At the r2SCAN meta-GGA level, a (110)-oriented inverse Heusler Mn2RuSi surface (4.0 Å film) (remark: doubtful: it includes the strain energy of another functional's geometry) shows a surface energy of 1.95 J/m².

According to DFT (PBE), face-centered cubic platinum has a bulk modulus of 250 GPa. As measured, it has a bulk modulus of 280 GPa (isothermal).

According to PET-OMat-S (machine-learned potential), CoPtPdNi [P4mm] has a bulk modulus of 170 GPa.

At the HSE06@PBE level, Bi3SbTe6 [P1] shows a calculated widest gap near the Fermi level of 0.738 eV and a calculated gap between filled and empty levels of 0.738 eV.

At the r2SCAN+rVV10 level, Ba2RuSnO6 [Fm-3m] shows a net magnetic moment of 0.22 μB per atom.

According to DFT (PBE), a 2D sheet of ordered In0.5Ga0.5S0.5Se0.5 (remark: doubtful) has an ionization potential of 6.04 eV.

At the GW (G0W0@PBE) level, c-boron monophosphide shows a calculated band gap of 1.97 eV. When it is measured, the band gap is 2.0 eV (zinc blende).

According to HSE06@PBE, neutral antisite selenium on the mercury sublattice in defect chalcopyrite mercury selenogallate (35-atom cell) has a calculated widest gap near the Fermi level of 1.827 eV and a calculated gap between filled and empty levels of 1.827 eV. Experimentally, undoped HgGa2Se4 (I-4) has a band gap of 1.93 eV (a direct gap, at an unstated temperature).

At the DFT (PBE) level, a (110)-oriented zinc-blende cadmium monosulfide surface (14.5 Å film) shows a surface energy of 0.36 J/m².

At the DFT (PBE) level, diamond cubic Si [Fd-3m] shows a volume of 20.4 Å³ per atom. Experimentally, it has a volume of 20.02 Å³/atom (298 K, diffraction).

According to DFT-LDA, PtCuAl3 [P3m1] (under +2% of biaxial strain in the (0001) plane) (remark: doubtful) has a density of states within about 0.4 eV of the Fermi level of 0.236 states/eV per atom.

At the DFT (PBEsol) level, the (101) face of ZrO2 (zirconium(IV) oxide) [P42/nmc] (14.7 Å film) shows an electron affinity of 3.21 eV. When ZrO2 (phase not stated) is measured, the electron affinity is 2.5 eV.

According to DFT-LDA, a neutral Sb vacancy in InSb [P3m1] (36-atom cell) (remark: doubtful) has a net spin moment of the cell of 0.002 μB and a largest spin moment on one atom of 0.000 μB.

According to DFT (PBEsol), a (100)-oriented ordered Ta0.25Nb0.75S2 surface [Cmmm] (4.2 Å film) (remark: doubtful) has a density of states within about 0.2 eV of the Fermi level of 0.836 states/eV per atom.

At the HSE06 hybrid DFT level, a germanium-on-bismuth substitution in Na3BiO4 [P2/c] (1 in 4) shows a calculated gap between filled and empty levels of 2.266 eV, a net spin moment of the cell of 1 μB and a largest spin moment on one atom of 0.425 μB.

According to DFT (PBE), the (001) face of stishovite (silicon(IV) oxide) [P42/mnm] (5.4 Å film) (remark: doubtful) has a distance between the film's outermost nuclei of 6.156 Å.

At the revTPSS level, a neutral S vacancy (site 2 of 6) in Sn2S3Se [P3m1] (36-atom cell) shows a calculated widest gap near the Fermi level of 0.535 eV and a calculated gap between filled and empty levels of 0.535 eV.

According to HSE06 hybrid DFT, a (110)-oriented zinc-blende cadmium(II) telluride surface (9.1 Å film) has a calculated smallest direct gap of 2.315 eV. Experiment gives bulk CdTe (sphalerite, F-43m) a band gap of 1.5 eV (at Γ).

According to PBE+D3, a (001)-oriented B1 calcium monoselenide surface (8.8 Å film) has an ionization potential of 4.88 eV.

According to DFT (PBEsol), a (010)-oriented CoCuGaAs surface [Pmn21] (5.8 Å film) has a work function of 4.52 eV.

According to rVV10, MoCo [P4/mmm] (remark: doubtful: it includes the strain energy of another functional's geometry) has a formation energy of 0.07 eV per atom.

According to DFT (PBE), the (010) face of NiSb2 (nickel diantimonide) [Pnnm] (15.9 Å film) has a surface energy of 0.76 J/m².

At the DFT (PBE) level, the (110) surface of HfTiO4 [Pmc21] (3.6 Å film) shows an electron affinity of 3.60 eV.

At the DFT (PBE) level, Bi substituting for Ge (site 1 of 3) in Ge3Si7 [Cm] (1 in 9) shows a substitution energy of 1.48 eV.

According to HSE06@PBE, a (11-20) slab of ordered In0.5Ga0.5Sb (about 9 Å thick) has an electron affinity of 3.63 eV.

At the PBEsol0 level, Cd substituting for Bi (site 2 of 2) in MgBi2TiS6 [R3] (1 in 6) (remark: doubtful) shows a net spin moment of the cell of 0.000 μB and a largest spin moment on one atom of 0.000 μB.

According to PET-OMat-S (machine-learned potential), TaSiC2 [R3m] has an elastic constant C44 of 54.26 GPa, a Poisson's ratio (Hill average) of 0.301, a longitudinal speed of sound in a polycrystal of 6.312 km/s, a transverse speed of sound in a polycrystal of 3.368 km/s and an elastic Debye temperature of 483.9 K.

According to revPBE, a (010)-oriented ordered TiSi0.5Ge0.5 surface [P-6m2] (3.5 Å film) has a work function of 4.29 eV.

According to DFT (PBE), Tl3AsSe3 [R3m] (remark: doubtful) has a lattice constant c of 7.245 Å. In experiments on it, a = 9.87, c = 7.094 Å (single crystal, single-crystal X-ray diffraction).

At the DFT (PBEsol) level, the neutral tin vacancy in ordered Sn0.5Ge0.5Se0.5Te0.5 [R3m] (28-atom cell, from the pure elements) (remark: doubtful) shows a formation energy of 1.04 eV.

According to DFT (PBEsol), a zinc-on-aluminum substitution (site 2 of 2) in In3Al2NAs4 [Cm] (1 in 6) (remark: doubtful) has a substitution energy of 0.89 eV.

At the PET-OMat-S (machine-learned potential) level, a (001)-oriented B20 nickel monosilicide surface [P213] (9.0 Å film) shows a surface energy of 0.84 J/m².